According to HSE06@PBE, AgAlCl4 (C2/m) has a calculated minimum direct band gap of 4.713 eV.

At the PBE+D3(BJ) level, a 2D sheet of HfSSe (P3m1) (2 layers) shows a calculated minimum direct band gap of 1.557 eV.

According to HSE06@PBE, YTaO4 (P2_1) has a calculated minimum direct band gap of 5.272 eV. When YTaO4 (C2/c) is measured, the optical gap is 5.0 eV (single crystal, absorption edge from Tauc plots of polarized transmittance).

At the HSE06@PBE level, the (11-20) surface of SnGeSe2 (R3m) (4.1 Å film) shows a calculated minimum direct band gap of 1.966 eV.

According to HSE06@PBE, ilmenite-type LiNbO3 (R-3) has a calculated minimum direct band gap of 5.873 eV. In experiments on LiNbO3 (R3c), the smallest direct gap is 3.8 eV (single crystal, optical absorption).

According to DFT-PBEsol, the (11-20) facet of ordered In0.5Ga0.5Bi (P3m1) (9.2 Å film) has a calculated minimum direct band gap of 0.493 eV.

At the SCAN level, anti-CdCl2-type Cs2O shows a calculated minimum direct band gap of 1.790 eV. When Cs2O (R-3m) is measured, the smallest direct gap is 2.2 eV (powder, 4.2 K, optical absorption).

At the DFT-HSE06 level, h-MgO shows a calculated minimum direct band gap of 4.843 eV. In experiments on MgO (rock salt, Fm-3m), the band gap is 7.83 eV.

According to HSE06@PBE, ordered NaCl0.5Br0.5 (R-3m) has a calculated minimum direct band gap of 5.691 eV.

At the optB88-vdW level, Mg2H2O3 (P-3m1) shows a calculated minimum direct band gap of 3.827 eV.

At the DFT-HSE06 level, the (11-20) facet of Al3BAs4 (R3m) (9.6 Å film) shows a calculated minimum direct band gap of 1.349 eV.

At the HSE06@PBE level, the (10-10) facet of ordered Si0.5Ge0.5 (R-3m) (4.6 Å film, hydrogen-capped) shows a calculated minimum direct band gap of 2.782 eV.

At the DFT (LDA) level, the (100) surface of GeSiO4 (Pmn21) (5.6 Å film) shows a calculated minimum direct band gap of 2.703 eV.

At the r2SCAN0 level, the (0 1 0) facet of Sc4AlGaN6 (C2/m) (13.8 Å film) shows a calculated minimum direct band gap of 2.615 eV.

According to LAK, a sheet of SnBiSbTe4 (R3m) (2 layers) has a calculated minimum direct band gap of 0.628 eV.

At the DFT (LDA) level, the (11-20) surface of CdZnS2 (R3m) (6.0 Å film) shows a calculated minimum direct band gap of 1.896 eV.